Simulation summary

* V-Nb-W-Ru compound VNbWRu3 in P4mm, #99, on the lattice of TaNbWRu3: r2SCAN nearest-neighbor distance averaged over all atoms 2.647 Å, average of the 12 shortest interatomic distances from the V site 2.715 Å
* indium gallium cadmium oxide InGaCdO4 in R3m, #160: r2SCANh theoretical minimum direct band gap 2.002 eV
* SnGe2O6 in P-31m, #162: HSE06 theoretical minimum direct band gap 3.441 eV
* Ti-Cu compound TiCu3 in Fm-3m, #225: TM formation energy -0.05 eV/atom
* Pt-In compound Pt3In in I4/mmm, #139: r2SCAN incompressibility 214 GPa
* bismuth oxyselenide in I4/mmm, #139, -1.5% uniaxial strain along [100]: LAK (remark: doubtful: the result may have an error that comes from the set-up or the analysis) effective mass of electrons 0.20 m0 [experiment: unstrained Bi2O2Se (tetragonal anti-ThCr2Si2 type, I4/mmm): electron mass 0.17 m_e (single crystal, in the basal plane, Shubnikov-de Haas)]
* Ga4Al2AsSb5 in C2, #5: rSCAN theoretical minimum direct band gap 0.813 eV
* Ti-Pt-Ni-Al compound Ti4PtNiAl6 in Imm2, #44: EAM (force field) volume per atom 16.3 Å³/atom
* Pt-Ag compound PtAg3 in Pm-3m, #221: PBEsol density of electronic states g(E) within roughly 0.2 eV on either side of the Fermi level 0.298 states/eV per atom, average v_F 8.173 10⁵ m/s
* mercury tungsten nitride Hg3WN4 in I-42m, #121, +2% uniaxial strain along [001], other dimensions held: r2SCAN (remark: doubtful: a label or description may not fit the structure that was computed) longest center-to-vertex distance in the N coordination polyhedron 1.886 Å
* C12H12Cl4N2Pt in P-1, #2: r2SCAN+D3(BJ) (remark: doubtful) hole eff. mass (directional harmonic avg.) 3.670 m0
* Co-Pt-Ni compound CoPt3Ni4 in Imm2, #44: HISS theoretical bandgap energy 0.00 eV
* Pt-In compound Pt3In2 in P63/mmc, #194: PBEsol density of electronic states g(E) within roughly 0.4 eV on either side of the Fermi level 0.213 states/eV per atom
* W-Co-Ni compound WCoNi6 in P4/mmm, #123: PBEsol density of electronic states g(E) within roughly 0.2 eV on either side of the Fermi level 1.324 states/eV per atom, electron spin polarization in an energy window around E_F -68.36 %, largest local magnetic moment (spin contribution) 1.778 μB
* Sn3SeTe2 in C2/c, #15, -2.4% biaxial strain in the (001) plane, other dimensions held: HSE06 theoretical bandgap energy 0.00 eV
* V6GeGa in Pm-3, #200, at 6 GPa: AM05 density of electronic states g(E) within roughly 0.2 eV on either side of the Fermi level 1.692 states/eV per atom, largest local magnetic moment (spin contribution) 0.000 μB
* Co5Ag3 in P3m1, spins ferromagnetic: vdW-DF density of electronic states g(E) within roughly 0.2 eV on either side of the Fermi level 0.834 states/eV per atom, electron spin polarization in an energy window around E_F -64.16 %, largest local magnetic moment (spin contribution) 1.669 μB
* ordered Sn0.8Ge0.2Te in I4/mmm, #139, -1.5% uniaxial strain along [001]: MS0 theoretical bandgap energy 0.00 eV
* TaMnPt6 in P4/mmm: HSE06 density of electronic states g(E) within roughly 0.2 eV on either side of the Fermi level 0.347 states/eV per atom, electron spin polarization in an energy window around E_F -16.58 %, largest local magnetic moment (spin contribution) 4.452 μB
* PbCd2Se2Te in P3m1, #156: PBEsol density of electronic states g(E) within roughly 0.2 eV on either side of the Fermi level 0.093 states/eV per atom, Hill-averaged shear modulus G_H 25.36 GPa, modulus of elasticity (Hill average) 66.74 GPa, C11 91.71 GPa, C12 43.17 GPa, C13 46.35 GPa
* Y4AlSiNO8 in P21/c, #14: r2SCAN theoretical minimum direct band gap 4.489 eV
* cotunnite hafnium dioxide, +1.5% biaxial strain in the (001) plane: GLLB-SC effective mass of electrons 0.90 m0
* AsAl2CNO in R-3m: PBEsol volume per atom 11.4 Å³/atom
* Co-Ni compound Co5Ni4 in I4/mmm, #139, +2.25% shear strain between [001] and [110]: PBEsol density of electronic states g(E) within roughly 0.2 eV on either side of the Fermi level 1.024 states/eV per atom, electron spin polarization in an energy window around E_F -69.90 %, largest local magnetic moment (spin contribution) 1.637 μB, ΔE vs. the undeformed cell 2.853 meV atom⁻¹, shear component of the stress tensor 3.857 GPa
* BeAg2GeTe4 in Ama2, #40: PET-MAD-S 1.6 (machine-learned potential) formation energy -0.16 eV/atom
* NbSn2S6 in C2/m, +1.5% uniaxial strain along [001]: SOGGA theoretical bandgap energy 0.00 eV
* vanadium carbide V3C in Cmcm, #63: optB86b-vdW (remark: doubtful: it includes the strain energy of another functional's geometry) formation energy -0.39 eV/atom
* C10H6O6 in C2/c, #15, at 1.5 GPa: DD-PBE0 theoretical minimum direct band gap 4.592 eV
* GaSBr in Amm2, #38: r2SCAN+D3(BJ) effective mass of electrons 0.29 m0
* Mg-Mn-Cu-Pt compound MgMnCuPt in F-43m, #216: LDA (VWN) (remark: not the ground state) density of electronic states g(E) within roughly 0.2 eV on either side of the Fermi level 0.526 states/eV per atom, average v_F 5.979 10⁵ m/s, electron spin polarization in an energy window around E_F -30.16 %, largest local magnetic moment (spin contribution) 3.619 μB
* BiNbO4 in Cmc21, +1.5% biaxial strain in the (001) plane: PBEsol effective mass of electrons 0.81 m0
* Nb2MnFeIr2Al2 in P-4m2, #115, -0.75% biaxial strain in the (001) plane: r2SCAN net magnetic moment μ 0.12 μB per atom